Calculations on HfPbBa2O6 (Fm-3m) with r²SCAN yield a magnetic moment of 0.00 μB per atom.
With r²SCAN+rVV10, we obtain for the InTlCl6(001) surface (C2) a semilocal ionisation energy of 8.36 eV and a semilocal electron affinity of 5.55 eV.
With r²SCAN, we obtain for PtNiGe (Pnma) a density of 13.33 g/cm³, a cohesive energy of 5.08 eV/atom and a states at Fermi level of 0.17 per eV per atom.
Calculations on NbTaCsS4 (Pmm2) with r²SCAN yield a magnetic moment of 0.00 μB per atom.
Calculations on B2 ScPt (Pm-3m) with r²SCAN+rVV10 yield a volume of 17.5 Å³ per atom. When it is measured, the volume is 17.48 Å³/atom (diffraction).
With r²SCAN, we obtain for NiTiP (Pnma) a magnetic moment of 0.00 μB per atom.
Calculations on GaZrPd2 (Fm-3m) with r²SCAN yield a density of 9.42 g/cm³, an energy above competing phases of 52 meV/atom, a cohesive energy of 4.93 eV/atom and a states at Fermi level of 0.65 per eV per atom.
With r²SCAN, we obtain for Bi2Pb3Au12Ca (Imm2) a volume of 21.5 Å³ per atom.
With our DFT code (r²SCAN), we obtain for CdTe with 10^16.75 arsenic dopant atoms per cubic centimetre, synthesized at 1000 °C with the anion share set to 0.2 a log10 of the holes per cm³ of 17.68, an acceptor level of 0.0518 eV, a log10 of the solubility per cm³ of 20.09 and a supersaturation of -1.34 eV.
Calculations on CdCl2-type cadmium dibromide (R-3m) with HSE06 yield a calculated band gap of 4.02 eV. Experiment gives it an optical gap of 4.96 eV (lowest exciton absorption band).
With r²SCAN, we obtain for the AcBaTe2(10-17) surface (R-3m) a surface energy of 0.52 J/m².
Calculations on K2TeS2 (Cmc2_1) with r²SCAN+rVV10 yield a formation energy of -0.98 eV per atom.
With r²SCAN, we obtain for GaAcGe (P6_3/mmc) a formation energy of -0.76 eV per atom.
With r²SCAN+rVV10, we obtain for the (010) surface of Ge2TeSeS2 (P1) a surface energy of 0.50 J/m².
Calculations on BaCuP (P63/mmc) with r²SCAN+rVV10 yield a volume of 23.0 Å³ per atom.
With r²SCAN+rVV10, we obtain for Pd8AuBi (P4/m) a magnetic moment of 0.00 μB per atom.
Calculations on CHFBrI with Quantum ESPRESSO (B86bPBE-XDM) yield a lattice energy of 49.0 kJ/mol, a molar volume of 65.5 cm³/mol and a density of 3.64 g/cm³.
Calculations on Be2SrS3 (Cmcm) with r²SCAN+rVV10 yield a density of 3.01 g/cm³ and a cohesive energy of 4.70 eV/atom.
With PBE, we obtain for InNi5Ca3 (P-3m1) a calculated band gap of 0.00 eV.
With r²SCAN, we obtain for Ni4Sb3Te3 (Pm) a density of 7.54 g/cm³, an energy above competing phases of 32 meV/atom, a cohesive energy of 3.53 eV/atom and a states at Fermi level of 0.49 per eV per atom.
Calculations on TaLaO2F4 (P2_1/m) with HSE06 yield a calculated band gap of 5.67 eV.
With r²SCAN, we obtain for tetragonal Mo2B (I4/mcm) a formation energy of -0.33 eV per atom. When Mo2B (I4/mcm) is measured, the formation enthalpy is -25.5 kcal/mol, or -0.369 eV/atom (298 K).
With r²SCAN+rVV10, we obtain for ZnBa2Cl6 (P2_1) a density of 3.77 g/cm³, an energy above competing phases of 19 meV/atom and a cohesive energy of 4.03 eV/atom.
Calculations on strontium bromoiodide (SrIBr) (Pnma) with vdW-DF3-opt2 yield a magnetic moment of 0.00 μB per atom.
With r²SCAN, we obtain for Li3CsO2 (P6_3/mmc) a formation energy of -1.50 eV per atom.
With HSE06, we obtain for orthorhombic Sb2Se3 (Pnma) a calculated least direct gap of 1.43 eV. As measured, it has a smallest direct gap of 1.22 eV.
Calculations on ThNiBa2O6 (Fm-3m) with r²SCAN+U yield a volume of 14.4 Å³ per atom.
With RPBE, we obtain for the CuAcGe(10-12) surface (P6_3/mmc) an energy of CH4's fragments side by side in RPBE of 0.54 eV.
Calculations on PdTh2 (I4/mcm) with PBE yield a formation energy of -0.51 eV per atom.
Calculations on YCuGe (P63/mmc) with r²SCAN yield a magnetic moment of 0.00 μB per atom.
Calculations on Ni Σ5(310) with B and Nb with our DFT code (PBE) yield a boundary energy of -0.636 J/m², a segregation energy of -1.17 eV per solute and an embrittling potency of -0.554 eV per solute.
With our DFT code (r²SCAN), we obtain for WSe2, doped with 10^20.6 cm⁻³ Nb, grown at 1100 °C with anion share 0.65 (remark: in holes, at the solubility limit) a log10 of the doping limit per cm³ of 21.08.